Computed values

At the BLYP level, Mg5In in Amm2 shows a volume of 23.9 Å³/atom. According to rVV10, C₂H₆N₁₀O₂ in P1̄ has a volume of 8.8 Å³/atom. Experimentally, it has a volume of 8.77 Å³/atom (298 K, diffraction). At the MACE-MPA-0 (machine-learned potential) level, Al₃HfRh₈ in P3m1 shows a volume of 15.5 Å³/atom. According to HSEsol, Y₃Ru₂In in P4/mmm has a volume of 21.2 Å³/atom. According to r2SCAN+rVV10, rhombohedral graphite (carbon) in R3̄m (8 GPa) has a volume of 7.8 Å³/atom. As measured, C (R-3m) at ambient pressure has a volume of 8.74 Å³/atom (diffraction). According to PET-OMAD-S (machine-learned potential), MgLi₂SnS₄ in P4̄2m has a volume of 21.7 Å³/atom. According to DFT (PBEsol), Ga₄Al₃Sb₃As₄ in Imm2 has a volume of 25.3 Å³/atom. According to DFT (r2SCAN), Cu₂HgTiSeTe₃ in Cm has a volume of 27.5 Å³/atom. According to DFT (PBEsol), TlAgCdS2 in P2/c has a volume of 24.8 Å³/atom. At the Stillinger-Weber (force field) level, Cd₄S₂SeTe in C2 shows a volume of 27.7 Å³/atom. At the hybrid DFT (HSE06) level, NaLi2AcP2 in P-3m1 (+1.6% uniaxial strain along [0001]) shows a volume of 20.3 Å³/atom. According to BLYP, MnAg₃ in Pm3̄m (remark: not the ground state) has a volume of 18.6 Å³/atom. At the DFT (PBEsol) level, Mg₅Zr₃ in I4/mmm shows a volume of 21.5 Å³/atom. At the DFT (PBEsol) level, ReNiSn in P-43m (at 20 GPa) shows a volume of 15.1 Å³/atom. At the DFT (PBEsol) level, Sc₆TeO₁₂ in R3̄ (8 GPa) shows a volume of 10.8 Å³/atom. At the GFN1-xTB (tight binding) level, Al3GaNPAs2 in Cm shows a volume of 19.0 Å³/atom. According to rev-vdW-DF2, orthorhombic silicon disulfide (-1.5% (010) biaxial strain) has a volume of 23.7 Å³/atom. Experimentally, unstrained SiS2 (Ibam) has a volume of 24.65 Å³/atom (diffraction). According to TM, PuAl₃ in Pm3̄m has a volume of 18.4 Å³/atom. At the hybrid DFT (HSE06) level, TiMo in Pmmn shows a volume of 15.9 Å³/atom. At the DFT (r2SCAN) level, Sc₂W in I4/mmm shows a volume of 21.2 Å³/atom. According to BEEF-vdW, Pt₂Co₅Ni₃ in P3m1 (5 GPa) has a volume of 12.0 Å³/atom. According to DFT (PBEsol), InGaAl₄As₄P₂ in Cm has a volume of 22.8 Å³/atom. At the rigid-ion Morse (force field) level, CaTiO₃ (calcium titanium oxide) in P4mm (remark: doubtful) shows a volume of 11.4 Å³/atom. Experimentally, CaTiO3 (Pnma) has a volume of 11.17 Å³/atom (diffraction). According to mBEEF, In₄AlP₄Sb in R3m (uniaxially strained by +1% along [0001]) has a volume of 26.4 Å³/atom. At the DFT (r2SCAN) level, Co₂Pd₄Ni₃ in C2/m shows a volume of 12.9 Å³/atom. According to PET-MAD-S 1.6 (machine-learned potential), PbTe (lead(II) telluride) in Pm3̄m (3 GPa) has a volume of 29.7 Å³/atom. As measured, PbTe (Fm-3m) at ambient pressure has a volume of 33.61 Å³/atom (298 K, diffraction). At the BEEF-vdW level, W3MoSi2 in Fmm2 (+2% uniaxial strain along [100]) shows a volume of 14.8 Å³/atom. According to DFT (r2SCAN), Mg₃La₃NiPd₂ in P6̄2m has a volume of 23.5 Å³/atom. At the PET-OMat-S+D3(BJ) (machine-learned potential) level, Sn₂S₃Se in Pm shows a volume of 23.5 Å³/atom. According to DFT (PBEsol), MnFe₃B₄ in C2/c has a volume of 7.8 Å³/atom. At the DFT (PBEsol) level, MnO (manganese monoxide) in Cm (4 GPa) shows a volume of 11.6 Å³/atom. In the lab, MnO (Fm-3m) at ambient pressure shows a volume of 10.98 Å³/atom (diffraction). According to DFT (r2SCAN), InGa₄AlN₆ in P3 (uniaxially strained by -0.5% along [0001]) has a volume of 11.8 Å³/atom.